First-principles data

GeWO5 (I4mm), at 20 GPa
functional: PBE
calculated band gap: 1.65 eV

TaCo6Ge6 (P6/mmm)
functional: PW91
density of states within about 0.4 eV of the Fermi level: 0.713 states/eV per atom

TaNbO2S2 (Cm)
functional: PBE+D3(BJ)
shortest distance from Ta to its first shell of neighbours: 2.029 Å
longest distance from Ta to its first shell of neighbours: 2.123 Å

HfZrTi2O8 (Pmm2), uniaxial strain ∥ [001]: +1.2%
functional: MACE-MPA-0+D3(BJ) (machine-learned potential)
energy relative to the unstrained cell: 0.705 meV/atom
uniaxial stress, positive in tension: 1.457 GPa

β-quartz SiO2, -1% biaxial strain parallel to (10-10)
functional: r²SCAN
lattice constant c: 5.489 Å
density: 2.457 g/cm³
mean distance to the nearest neighbour: 1.605 Å
shortest distance from O to its first shell of neighbours: 1.603 Å
longest distance from O to its first shell of neighbours: 1.606 Å
strain normal to the (10-10) plane: 1.031 %
experiment: unstrained SiO2 (high quartz (hexagonal, called α in source), P6222): density = 2.533 g/cm³ (high-temperature form); unstrained SiO2 (β-quartz, P6222): a = 5.01, c = 5.47 Å (high-temperature phase)

HfZrN2F2 (P-4m2), +3% uniaxial strain along [110]
functional: PBE
calculated smallest direct gap: 3.332 eV

CdZnCl4 (I-4), -1.5% biaxial strain parallel to (100)
functional: HSE06@PBE
calculated band gap: 4.99 eV

LaIBr (P-3m1), P-3m1-ordered, unlike-pair fraction 25%
functional: vdW-DF-cx
remark: doubtful
density of states within about 0.4 eV of the Fermi level: 0.858 states/eV per atom

Mg2Cd3Zn3O8 (P3m1), -1.2% uniaxial strain along [0001]
functional: LDA
electron effective mass: 0.14 electron masses

MoNbAl4 (P2), at 10 GPa
functional: r2SCAN+D3(BJ)
density of states within about 0.4 eV of the Fermi level: 0.653 states/eV per atom

In7PAs6 (R3)
functional: r²SCAN
calculated smallest direct gap: 0.215 eV

ZnO (F-43m), -3% biaxial strain in the (110) plane
functional: LDA
remark: without LO-TO splitting
highest zone-center phonon: 466 cm⁻¹
experiment: ZnO (P63mc): highest zone-centre phonon = 552 cm⁻¹ (the silent B1 mode, at 10 K, by inelastic neutron scattering, on a single crystal)